First-principles data

- Zn₄Te₂SeS [P4̄2m]: PBE+D3(BJ) calculated widest DOS gap near the Fermi level E_F 1.035 eV, calculated HOMO-LUMO gap 1.035 eV
- Mo₄SeS₃Te₄, W substituting for Mo (W_Mo) (next to 2 S, 1 Se and 3 Te) in a sheet, 1 in every 16 substituted: HSE06@PBE calculated widest DOS gap near the Fermi level E_F 1.800 eV, calculated HOMO-LUMO gap 1.800 eV
- ordered Sc₀.₈Al₀.₂N [R3̄m], neutral Al-on-Sc antisite defect (Al_Sc) (site 1 of 2), 40-atom supercell: DFT (PBEsol) calculated widest DOS gap near the Fermi level E_F 0.211 eV, calculated HOMO-LUMO gap 0.211 eV
- ordered Ge₀.₅Si₀.₅O₂ [Cmmm]: PBE+D3(BJ) calculated widest DOS gap near the Fermi level E_F 2.953 eV, calculated HOMO-LUMO gap 2.953 eV
- ordered Ga₀.₆Al₀.₄As [Cm]: DFT (PBEsol) calculated widest DOS gap near the Fermi level E_F 0.745 eV, calculated HOMO-LUMO gap 0.745 eV; vs experimental value: Ga0.6Al0.4As (alloy, F-43m): band gap = 1.92 eV (film, 296 K, band-edge photoluminescence peak energy, composition by AES)
- SnZrS₃Se [P3m1], neutral S-site vacancy (V_S) (site 2 of 3), 24-atom supercell: rev-vdW-DF2 calculated widest DOS gap near the Fermi level E_F 0.460 eV, calculated HOMO-LUMO gap 0.460 eV
- H₆AlO₄Cl [C2/c], Se substituting for Cl (Se_Cl), 1 in every 4 substituted: HSE06@PBE calculated widest DOS gap near the Fermi level E_F 3.455 eV, calculated HOMO-LUMO gap 1.788 eV, total spin magnetic moment of the cell 1 μB, maximum local spin moment 0.368 μB
- CuAlCr4S8 [I-4m2], Co substituting for Cr, 1 in 8: r2SCAN meta-GGA calculated widest DOS gap near the Fermi level E_F 0.780 eV, calculated HOMO-LUMO gap 0.780 eV
- Al₄TeSe₂S [P3m1], neutral Se-on-S antisite defect (Se_S), 32-atom supercell: PBE+D3(BJ) calculated widest DOS gap near the Fermi level E_F 0.586 eV, calculated HOMO-LUMO gap 0.586 eV
- ordered Mg₀.₅Zn₀.₅O [P3m1], Al substituting for Zn (Al_Zn), 25% Al doping: PBEsol+U calculated widest DOS gap near the Fermi level E_F 2.207 eV, calculated HOMO-LUMO gap 0.000 eV; vs experimental value: Mg0.5Zn0.5O (alloy, P63mc): band gap = 4.5 eV (film)
- Al₂InN₃ [Cmc2₁], neutral In-on-Al antisite defect (In_Al) (site 1 of 2), 24-atom supercell: HSE06@PBE calculated widest DOS gap near the Fermi level E_F 2.645 eV, calculated HOMO-LUMO gap 2.645 eV
- ScNaO₂ [R3̄m], Mg substituting for Na (Mg_Na), +4.5% biaxial strain in the (0001) plane, 1/7 doping: DFT (PBEsol) calculated widest DOS gap near the Fermi level E_F 3.927 eV, calculated HOMO-LUMO gap 0.000 eV
- LiNbO3-type lithium tantalate, Nb substituting for Ta (Nb_Ta), 1 in every 8 substituted: DFT-LDA calculated widest DOS gap near the Fermi level E_F 3.510 eV, calculated HOMO-LUMO gap 3.510 eV; vs experimental value: undoped LiTaO3 (R3c): band gap = 4.7 eV
- wurtzite magnesium telluride, neutral native Te interstitial (Teᵢ), 36-atom supercell: HSE06 hybrid DFT calculated widest DOS gap near the Fermi level E_F 2.466 eV, calculated HOMO-LUMO gap 2.466 eV; vs experimental value: undoped MgTe (β, wurtzite, P63mc): band gap = 3.49 eV (direct)
- CaLa2S4 [I-42d]: HSE06@PBE calculated widest DOS gap near the Fermi level E_F 3.297 eV, calculated HOMO-LUMO gap 3.297 eV; vs experimental value: CaLa2S4 (Th3P4 type, I-43d): band gap = 2.7 eV (powder)
- Zn₂CdMg₃O₆ [P3m1], N substituting for O (N_O) (next to 3 Cd and 1 Mg), 16.7% N doping: LAK calculated widest DOS gap near the Fermi level E_F 0.973 eV, calculated HOMO-LUMO gap 0.000 eV
- Ta₂YLaO₈ [P2], Cl substituting for O (Cl_O) (site 1 of 4), 12.5% Cl doping: HSE06@PBE calculated widest DOS gap near the Fermi level E_F 4.626 eV, calculated HOMO-LUMO gap 1.167 eV, total spin magnetic moment of the cell 1 μB, maximum local spin moment 0.597 μB
- In2GaAlO6 [Cm]: HSEsol calculated widest DOS gap near the Fermi level E_F 3.343 eV, calculated HOMO-LUMO gap 3.343 eV
- Pb₆SSe₃Te₂ [P3m1], neutral interstitial Cu (Cuᵢ), 48-atom supercell: DFT (PBEsol) calculated widest DOS gap near the Fermi level E_F 0.259 eV, calculated HOMO-LUMO gap 0.000 eV
- wolframite indium tantalate [P2/c], neutral O-site vacancy (V_O) (next to 1 In and 2 Ta), 24-atom supercell: HSE06@PBE calculated widest DOS gap near the Fermi level E_F 3.226 eV, calculated HOMO-LUMO gap 3.226 eV
- alpha-cuprous aluminum tetrachloride: PBE0 calculated widest DOS gap near the Fermi level E_F 5.247 eV, calculated HOMO-LUMO gap 5.247 eV; vs experimental value: optical gap = 4.39 eV (powder, diffuse reflectance)
- sodalite-type tetracalcium trialuminate, N substituting for O (N_O) (3-fold site), 3.85% N doping: DFT (PBEsol) calculated widest DOS gap near the Fermi level E_F 2.144 eV, calculated HOMO-LUMO gap 1.151 eV
- CuRb₅Se₃ [P31m], Sb substituting for Se (Sb_Se), 1 in every 9 substituted: HSE06 hybrid DFT calculated widest DOS gap near the Fermi level E_F 0.970 eV, calculated HOMO-LUMO gap 0.970 eV, total spin magnetic moment of the cell 1 μB, maximum local spin moment 0.274 μB
- BN, S substituting for N in a sheet, 1 in 16: PBE0+D4 calculated widest DOS gap near the Fermi level E_F 3.518 eV, calculated HOMO-LUMO gap 1.958 eV, total spin magnetic moment of the cell 1 μB, maximum local spin moment 0.047 μB